| Crystal | Space group | System | Method | Remark | Result | observed |
|---|---|---|---|---|---|---|
| CoAg | #166 | external pressure of 6 GPa | HSE06 | - | density of states within about 0.2 eV of the Fermi energy 0.448 states/eV per atom; spin polarization P close to the Fermi level -53.07 %; largest single-site spin moment (m_max) 2.181 μB | - |
| CaHfN2 | #129 | - | MGGAC | - | energy at which optical absorption first reaches 10 per micrometre 3.620 eV; reflectivity at 589 nm 18.86 %; refractive index at 589 nm 2.535; 589 nm extinction coefficient 0.000; refractive index at 193 nm 2.103; 193 nm extinction coefficient 1.340 | - |
| SrGeSb2O8 | #12 | - | PBEsol | doubtful | direction-averaged hole mass m_h (harmonic mean) 2.354 m_0 | - |
| C6H11NSe5 | #1 | external pressure of 4 GPa | r2SCAN+D3(BJ)-ATM | - | average volume per atom 10.8 Å³ per atom | - |
| C48H26N20 | P-1 | at 4.5 GPa | MS-PBEl | doubtful: the gap is so narrow that the bands may be crossed or inverted | theoretical band gap 0.07 eV | - |
| SrMoO4 | #141 | - | PET-OMAD-S (machine-learned potential) | - | average volume per atom 16.6 Å³ per atom | SrMoO4 (I41/a): volume = 14.55 Å³/atom (diffraction) |
| Au2ZnGeS2Se2 | #42 | - | PBEsol | - | density of states within about 0.2 eV of the Fermi energy 0.081 states/eV per atom | - |
| Pt6Ag2Zn | #69 | +2.4% equibiaxial strain in (001) | HISS | - | average volume per atom 15.6 Å³ per atom | - |